Formula  Space group  experiment  Functional  Volume per atom [Å³/atom]
Sb$_{2}$Te$_{2}$S  R$\bar{3}$m, rhombohedral  -  r²SCAN+rVV10  30
Y$_{2}$SbO$_{2}$  I4/mmm, tetragonal  -  r2SCAN  20
NbAs (niobium arsenide)  I4$_{1}$md, tetragonal  volume 17.39 Å³/atom (diffraction)  r2SCAN  18
Zn$_{4}$NiZr  Pmma, orthorhombic  -  r2SCAN  15
Ba2Mg(CO3)3  P31c  -  r2SCAN  13
Cd2ZnTe2Se  Cmc21  -  r2SCAN  31
SnIn$_{4}$Se$_{8}$  R3m, rhombohedral  -  r²SCAN+rVV10  27
CsNa2Sb  Pmmn  -  r²SCAN+rVV10  38
InIr$_{2}$B$_{2}$  Cmmm, orthorhombic  -  r2SCAN  12
ZrHf$_{2}$N$_{4}$  Pnma, orthorhombic  -  r²SCAN+rVV10  12
ordered Ba$_{0.5}$Ca$_{0.5}$Te$_{2}$  I422, tetragonal  -  r2SCAN  36
Mn2FeB2  P4/mbm  -  r2SCAN  9
In$_{3}$CuSb$_{2}$Te$_{2}$  P$\bar{4}$m2, tetragonal  -  r²SCAN+rVV10  32
Ni$_{4}$Li$_{3}$SbO$_{8}$  C2/m, monoclinic  -  HSE06  9
LiBaP$_{3}$O$_{9}$·3H$_{2}$O  P$\bar{1}$, triclinic  -  r²SCAN0  12
NbCrSi  P-62m  -  r2SCAN  15